Calculated properties

formula; symmetry; case; method; computed band gap [eV]; experiment
TiNb4AlC2 (titanium niobium aluminum carbide); P-6m2; -; HSE06; 0.0; -
La2Pt; I4/mcm; -; HSE06; 0.0; -
Cs2YbCl4 (cesium ytterbium chloride); I4/mmm; P = 3 GPa; GGA-PBEsol; 0.7; -
ZrVS3Te; P3m1; cell parameters taken from HfZrS3Te; rVV10; 0.0; -
gamma-TaNO; -; (001) in-plane biaxial strain of -1.6%; DD-r2SCANH; 3.7; unstrained TaNO (C2/m): optical gap = 2.15 eV (roughly, at an unstated temperature)
WAl3 intermetallic; P4/mmm; -; r²SCAN; 0.0; -
NaAgPtF6 (sodium silver platinum fluoride); P312; -; HSE06; 3.7; -
AgCd2GaSe4 (silver cadmium gallium selenide); Pmn21; cell parameters taken from AgCd2GaS4; HISS; 2.3; unstrained AgCd2GaSe4 (Pmn21): band gap = 1.7 eV (293 K, optical absorption edge)
B2 AlTi; Pm-3m; -; HSE06; 0.0; AlTi (P4/mmm): band gap = 0 eV (metallic, no gap)
CrVO4-type AlPO4; -; -; DD-r2SCANH; 9.5; AlPO4 (phase not stated): optical gap = 8.1 eV
K2NaP (potassium sodium phosphide); F-43m; -; WC; 1.0; -
stannite ZnAg2SiSe4; I-42m; -; r²SCAN; 0.8; -
InAl2N3 (indium aluminum nitride); P3m1; +2% strain along [0001], no Poisson relaxation; DD-PBE0; 2.2; -
GeSi4C5; I-4m2; cell parameters taken from SnSi4C5; r2SCAN0; 3.1; -
ZrTiTa2Mo6; Amm2; -; OFR2; 0.0; -
Ca6Se3S2; C2/m; -; HSE06; 0.8; -